crystal & space group & case & method & volume [Å³ per atom] & observed \\
\hline
cubic perovskite ZrCaO$_3$ & - & Cmmm symmetry prior to relaxation & DFT (PBE) & 14 & volume = 12.99 Å³/atom (diffraction) \\
epsilon-Ti$_2$N & - & - & r2SCAN meta-GGA & 12 & volume = 12.37 Å³/atom (diffraction) \\
monoclinic VAg$_2$F$_5$ & C2/c & - & PBE+U & 15 & - \\
monoclinic InB$_7$P$_5$As$_3$ & Cm & - & GFN1-xTB (tight binding) & 14 & - \\